{"formula": "Rb2SnH5F", "sg": "I4mm", "xc": "DFT-PBEsol", "C33 [GPa]": 22.10, "C44 [GPa]": 7.44, "isotropic Poisson ratio (VRH)": 0.302, "polycrystalline longitudinal sound velocity [km/s]": 2.679, "S-wave velocity of the polycrystalline material [km/s]": 1.428, "elastic-constant Debye temperature T_D [K]": 185.1}
{"formula": "rhombohedral WTa2VC3", "sg": "#160", "xc": "PET-OMat-S (machine-learned potential)", "remark": "without LO-TO splitting", "highest-frequency Γ mode without LO–TO splitting [cm-1]": 690}
{"formula": "cubic CoCuP", "sg": "#216", "xc": "PET-OMat-S (machine-learned potential)", "shear modulus (VRH average) [GPa]": 47.33, "VRH Young's modulus [GPa]": 129.4, "C11 [GPa]": 210.0, "C12 [GPa]": 137.9, "C44 [GPa]": 56.79, "isotropic Poisson ratio (VRH)": 0.367}
{"formula": "Ti5MoCu2", "sg": "I4/mmm", "xc": "MACE-MPA-0 (machine-learned potential)", "remark": "without LO-TO splitting", "highest-frequency Γ mode without LO–TO splitting [cm-1]": 246}
{"formula": "triclinic C5H3ClN2O2", "sg": "#1", "xc": "rVV10", "average volume per atom [Å³ per atom]": 11.2, "lab value": "volume = 11.50 Å³/atom (100 K, diffraction)"}
{"formula": "tetragonal AgHBr2", "sg": "#140", "xc": "MACE-MPA-0 (machine-learned potential)", "average volume per atom [Å³ per atom]": 21.4}
{"formula": "B1 LaSb", "xc": "DFT-r2SCAN", "average volume per atom [Å³ per atom]": 35.3, "lab value": "volume = 34.17 Å³/atom (diffraction)"}
{"formula": "trigonal PbZn7O8", "sg": "#156", "case": "(0001)-plane biaxial strain: +4.5%", "xc": "DFT-r2SCAN", "remark": "doubtful", "ΔE vs. the undeformed cell [meV per atom]": 29.82}
{"formula": "L10 PtV", "case": "same cell size and shape as PtMn", "xc": "DFT-PBEsol", "mean nearest-neighbor separation [Å]": 2.684, "average V-site bond length (12 nearest neighbors) [Å]": 2.703}
{"formula": "orthorhombic Pd6FeAl2", "sg": "#69", "xc": "DFT-r2SCAN", "theoretical density [g cm⁻³]": 9.609, "mean nearest-neighbor separation [Å]": 2.561, "lattice parameter a [Å]": 4.147, "lattice constant b [Å]": 10.01, "c-axis length [Å]": 12.47, "average Fe-site bond length (12 nearest neighbors) [Å]": 2.690}
{"formula": "tetragonal Nb8Mn", "sg": "#139", "xc": "DFT-HSE06", "electronic density of states near the Fermi level (within about 0.2 eV) [states/eV per atom]": 0.933}
{"formula": "tetragonal MgLi2SiSe4", "sg": "#121", "xc": "PET-OMAD-S (machine-learned potential)", "C44 [GPa]": 15.89, "isotropic Poisson ratio (VRH)": 0.325, "polycrystalline longitudinal sound velocity [km/s]": 4.057, "S-wave velocity of the polycrystalline material [km/s]": 2.065, "elastic-constant Debye temperature T_D [K]": 242.1}
{"formula": "calcite-type InBO3", "sg": "R-3c", "case": "+1% uniaxial strain along [1-100]", "xc": "DFT-r2SCAN", "remark": "doubtful", "directional harmonic mean hole mass ⟨1/m_h*⟩⁻¹ [m_0]": 1.541}
{"formula": "rhombohedral BaMgAgGa", "sg": "#160", "xc": "DFT (LDA)", "remark": "doubtful: it includes the strain energy of another functional's geometry", "formation energy from the elements [eV/atom]": -0.25}
{"formula": "CaCuFeGe2", "sg": "I-4m2", "case": "+1.2% biaxial strain in the (001) plane", "xc": "DFT-r2SCAN", "remark": "not the ground state", "average volume per atom [Å³ per atom]": 17.5}
{"formula": "GeSb2Te4", "case": "sheet, -1% uniaxial strain along a shortest lattice vector", "xc": "DFT-PBEsol", "mean nearest-neighbor separation [Å]": 2.938, "thickness excluding van der Waals radii [Å]": 10.95, "shortest center-to-vertex distance in the Ge coordination polyhedron [Å]": 2.784, "maximum first-shell bond length around germanium [Å]": 2.797, "lateral strain ε_lat (in-plane) [%]": 0.236}
{"formula": "IrPtNi3Al5", "sg": "P4mm", "case": "+1.2% biaxial strain in the (001) plane", "xc": "DFT-PBEsol", "average volume per atom [Å³ per atom]": 12.7}
{"formula": "hexagonal Mn", "sg": "#194", "case": "15 GPa", "xc": "MEAM (force field)", "average volume per atom [Å³ per atom]": 11.4, "lab value": "Mn (I-43m) at ambient pressure: volume = 12.21 Å³/atom (298 K, diffraction)"}
{"formula": "monoclinic CsK2TlCl4", "sg": "#10", "xc": "SCAN", "energy at which optical absorption first reaches 10 per micrometre [eV]": 4.834, "spectral reflectance at 589 nm [%]": 7.494, "refractive index n (λ = 589 nm)": 1.754, "extinction coefficient κ (λ = 589 nm)": 0.000, "refractive index n (λ = 193 nm)": 1.421, "extinction coefficient κ (λ = 193 nm)": 0.787}
{"formula": "Sc2Te3", "sg": "Fddd", "xc": "PET-OMAD-S (machine-learned potential)", "formation energy from the elements [eV/atom]": -1.24}
{"formula": "Mg2AuInS4", "sg": "I-42m", "xc": "WC", "computed minimum direct band gap [eV]": 1.061}
{"formula": "triclinic Ag2HgBr2I2", "sg": "#1", "xc": "DSH", "computed minimum direct band gap [eV]": 3.359}
{"formula": "hexagonal Ti2MoRuN4", "sg": "#187", "xc": "r2SCAN-L", "formation energy from the elements [eV/atom]": -0.81}
{"formula": "Mg2CdZn2O5", "sg": "I-4m2", "xc": "DFT-PBEsol", "theoretical density [g cm⁻³]": 4.883, "mean nearest-neighbor separation [Å]": 1.998, "lattice parameter a [Å]": 3.300, "c-axis length [Å]": 23.22, "average O-site bond length (4 nearest neighbors) [Å]": 2.020}
{"formula": "orthorhombic Ag6Pd2Sn3Sb", "sg": "#25", "xc": "DFT-PBEsol", "theoretical density [g cm⁻³]": 8.734, "mean nearest-neighbor separation [Å]": 2.775, "lattice parameter a [Å]": 4.621, "lattice constant b [Å]": 5.603, "c-axis length [Å]": 9.824, "average Ag-site bond length (10 nearest neighbors) [Å]": 2.822}
{"formula": "orthorhombic Cu2CdSiSe4", "sg": "#31", "xc": "DFT-r2SCAN", "lattice parameter a [Å]": 8.025, "lattice constant b [Å]": 6.808, "c-axis length [Å]": 6.574, "theoretical density [g cm⁻³]": 5.395, "mean nearest-neighbor separation [Å]": 2.370}
{"formula": "Mg3Cu4Al", "sg": "I4/mmm", "xc": "DFT-PBEsol", "average volume per atom [Å³ per atom]": 14.4}
{"formula": "hexagonal YC", "sg": "#194", "xc": "DFT-r2SCAN", "formation energy from the elements [eV/atom]": 0.15}
{"formula": "orthorhombic CuPt2IrAl4", "sg": "#65", "xc": "DFT-r2SCAN", "average volume per atom [Å³ per atom]": 13.8}
{"formula": "Ba3SrNb2O9", "sg": "P-3m1", "xc": "MACE-MPA-0 (machine-learned potential)", "average volume per atom [Å³ per atom]": 16.4, "lab value": "Ba3SrNb2O9 (P63/mmc): volume = 16.33 Å³/atom (diffraction)"}
{"formula": "rhombohedral SrBiFeNbO6", "sg": "#146", "case": "-2.25% biaxial strain parallel to (0001), zero out-of-plane strain", "xc": "DFT-r2SCAN", "largest on-site spin moment [μB]": 3.529, "ΔE vs. the undeformed cell [meV per atom]": 13.19, "average of the two in-plane principal stresses (tension taken as positive) [GPa]": -7.473}
{"formula": "trigonal BaCaAg2As2", "sg": "#164", "xc": "rSCAN", "remark": "doubtful: it includes the strain energy of another functional's geometry", "formation energy from the elements [eV/atom]": -0.88}